{"formula": "ordered Ge0.5Si0.5O2", "sg": "P-421m, No. 113", "case": "-0.8% biaxial strain in the (001) plane", "xc": "PET-OMAD-S (machine-learned potential)", "energy relative to the unstrained cell [meV/atom]": 1.502, "mean in-plane stress, positive in tension [GPa]": -3.575}
{"formula": "ordered PtSi0.25Ge0.75", "sg": "Pm, No. 6", "case": "+2% biaxial strain in the (100) plane", "xc": "r²SCAN", "lattice constant a [Å]": 5.634, "lattice constant b [Å]": 3.745, "lattice constant c [Å]": 6.223, "density [g/cm³]": 12.98, "mean distance to the nearest neighbour [Å]": 2.462, "shortest distance from Pt to its first shell of neighbours [Å]": 2.388}
{"formula": "Ti-V-W compound TiV2W", "sg": "Immm, No. 71", "xc": "HSE06", "calculated band gap [eV]": 0.00}
{"formula": "Pb7Se3Te4", "sg": "R-3m", "case": "-1.6% uniaxial strain along [0001]", "xc": "TM", "calculated band gap [eV]": 0.61}
{"formula": "indium sulfide InS", "sg": "Pnnm, No. 58", "case": "+3% uniaxial strain along [100], other dimensions held", "measured": "unstrained InS (orthorhombic, Pnnm): smallest direct gap 2.58 eV (single crystal, 10 K, optical absorption)", "xc": "HSE06", "calculated smallest direct gap [eV]": 2.675, "energy relative to the unstrained cell [meV/atom]": 0.562, "uniaxial stress, positive in tension [GPa]": 0.292}
{"formula": "P3Cl14Br", "sg": "I4/m", "xc": "HSE06", "calculated smallest direct gap [eV]": 2.891}
{"formula": "PCl2", "sg": "P-1, No. 2", "xc": "optB86b-vdW", "calculated smallest direct gap [eV]": 2.480}
{"formula": "hafnium ruthenium palladium phosphide Hf2RuPdP2", "sg": "Fdd2, No. 43", "xc": "HSE06", "lattice constant a [Å]": 8.414, "lattice constant b [Å]": 8.410, "lattice constant c [Å]": 11.78, "density [g/cm³]": 9.983, "mean distance to the nearest neighbour [Å]": 2.542}